First-principles data

crystal; space group; system; functional; remark; theoretical band gap [eV]; experiment
tetragonal ordered SrTe₀.₅S₀.₅; P4/mmm, #123; -; vdW-DF3-opt1; -; 1.8; -
orthorhombic Be₂Cd₃STe₄; Imm2, #44; at 2 GPa; r2SCAN; -; 1.5; -
monoclinic Br₂CdO₂Sn₂; C2/m, #12; -; r2SCAN; -; 2.3; -
cubic Pd; Fm-3m, #225; -; mBEEF; -; 0.0; band gap = 0 eV (a metal, no gap)
InGa2P3; Cmc21; +1.2% biaxial strain in the (100) plane; HSE06; -; 1.9; -
monoclinic AlIn₄P₃Sb₂; Cm, #8; -; LDA; -; 0.2; -
orthorhombic Ag₄Br₅Fr; Immm, #71; -; PBEsol0; -; 2.3; -
monoclinic Mo₂O₈Zr; C2/m, #12; +2.25% shear strain between [100] and [010]; DD-r2SCANH; -; 5.4; -
hexagonal BiPSc₂; P6₃/mmc, #194; at 1.5 GPa; vdW-DF3-opt1; -; 0.0; -
tetragonal CaMg₂NP; P4/mmm, #123; -; rVV10; doubtful: the gap is so narrow that the bands may be crossed or inverted; 0.1; -
monoclinic O₂Si; C2, #5; -2.4% biaxial strain in the (010) plane, other dimensions held; HISS; -; 8.6; unstrained O2Si (amorphous, fused silica): band gap = 9.0 eV (298 K)
rhombohedral F₆GaLu; R-3, #148; -; LDA; -; 5.9; -
Sc6Sn2C; P-3m1; on the lattice of Sc6Sn2O; PBEsol; -; 0.0; -
orthorhombic ordered Ba₀.₂₅Sr₀.₇₅O₂; Imm2, #44; -; r2SCAN; -; 2.9; -
trirutile MgO₆Ta₂; -; +1.6% uniaxial strain along [110], other dimensions held; DD-RSH-CAM; -; 5.5; unstrained MgO6Ta2 (P42/mnm): band gap = 4.28 eV (absorption edge in optical transmission)
ZrMoS3Te; P3m1; at 4 GPa; HSE06+D3(BJ); -; 0.0; -